MACE-MPA-0 (machine-learned potential) predicts that Cu₄ZnCoPb₂Se₈ [Amm2] has a formation energy of -0.26 eV/atom.
PBEsol gives AlB2-type YB₂ a formation energy of -0.63 eV/atom.
PET-OMat-S (machine-learned potential) gives TiMoC₂ [R-3m] a formation energy of -0.48 eV/atom.
r²SCAN+D3(BJ) predicts that Zr₂SnTiTe₈ [C2/m] has a formation energy of -0.72 eV/atom.
PBEsol predicts that ZrAuIn [P63mc] has a formation energy of -0.50 eV/atom.
HSE06 gives In₂STe₂ [Imm2] a formation energy of -0.49 eV/atom.
HSE06 gives IrZn₂Ge [P6₃/mmc] (remark: doubtful: it includes the strain energy of another functional's geometry) a formation energy of -0.35 eV/atom.
HSE06 gives In₂BP₃ [I-4m2] (remark: doubtful: it includes the strain energy of another functional's geometry) a formation energy of 0.00 eV/atom.
MACE-MPA-0 (machine-learned potential) predicts that Y₅SbBi₄ [I4/m] has a formation energy of -0.96 eV/atom.
When NiB (Cmcm) is measured, the formation enthalpy is -46 kJ/mol (quoted from thermochemical reference data). r²SCAN+rVV10 predicts that NiB [Cmcm] (remark: doubtful: it includes the strain energy of another functional's geometry) has a formation energy of -0.26 eV/atom.
optB86b-vdW gives Si₃GeC₆ [Cm] (remark: doubtful: it includes the strain energy of another functional's geometry) a formation energy of 0.28 eV/atom.
r2SCAN predicts that a two-dimensional (2D) nanosheet of NiSe [P-3m1] (1L) (remark: doubtful: it includes the strain energy of another functional's geometry) has a formation energy of -0.27 eV/atom.
vdW-DF-cx predicts that Hg₇Se₂Te₅ [Cm] (remark: doubtful: it includes the strain energy of another functional's geometry) has a formation energy of -0.07 eV/atom.
MACE-MPA-0 (machine-learned potential) predicts that HfZr₂Cu [P4/mmm] has a formation energy of -0.10 eV/atom.
PBEsol predicts that Cd2Mg5ZnTe8 [Amm2] has a formation energy of -0.65 eV/atom.
r2SCAN gives Zr₃N [R-3c] a formation energy of -1.03 eV/atom.
SOGGA predicts that SrLiBiTe3 [P21/m] has a formation energy of -0.85 eV/atom.
LDA gives ZnMoN₂ [P6₃/mmc] (remark: doubtful: it includes the strain energy of another functional's geometry) a formation energy of -0.64 eV/atom.
As measured, TeO2 (P41212) has a formation enthalpy of -322.6 kJ/mol (298 K). TM gives TeO₂ [Fdd2] (remark: doubtful: it includes the strain energy of another functional's geometry) a formation energy of -1.12 eV/atom.
PBEsol gives Sc₂In₃AlN₆ [P31m] a formation energy of -0.82 eV/atom.
r2SCAN predicts that Nb₄Si₄Bi₃Sb [I4mm] has a formation energy of -0.27 eV/atom.
PET-OMat-S (machine-learned potential) predicts that In3Ga2As2Sb3 [R3m] has a formation energy of -0.16 eV/atom.
BEEF-vdW predicts that Sr4Ag4Te3SBr4 [I4mm] (remark: doubtful: it includes the strain energy of another functional's geometry) has a formation energy of -1.28 eV/atom.
vdW-DF-C09 gives Zn₃CdGe₄N₈ [P1] (remark: doubtful: it includes the strain energy of another functional's geometry) a formation energy of -0.45 eV/atom.
MS2 predicts that MgPbSSe [P-6m2] (remark: doubtful: it includes the strain energy of another functional's geometry) has a formation energy of -0.91 eV/atom.
r2SCAN predicts that V₂Pt [Fmmm] has a formation energy of -0.39 eV/atom.
WC predicts that VCr₂Mn [F-43m] (remark: doubtful: it includes the strain energy of another functional's geometry) has a formation energy of 0.03 eV/atom.
r2SCAN gives BaSr₃Ge₂As₄ [P2₁] a formation energy of -1.05 eV/atom.
r²SCAN+SOC gives V₂WMo₂ [R-3m] a formation energy of -0.11 eV/atom.
r2SCAN gives PdPtNi₂Ge₂ [P2₁/m] a formation energy of -0.42 eV/atom.
SevenNet-0 (machine-learned potential) gives Mg5Pd [P4/mmm] a formation energy of -0.24 eV/atom.
LDA gives RuZn₂Si [P6₃/mmc] (remark: doubtful: it includes the strain energy of another functional's geometry) a formation energy of -0.23 eV/atom.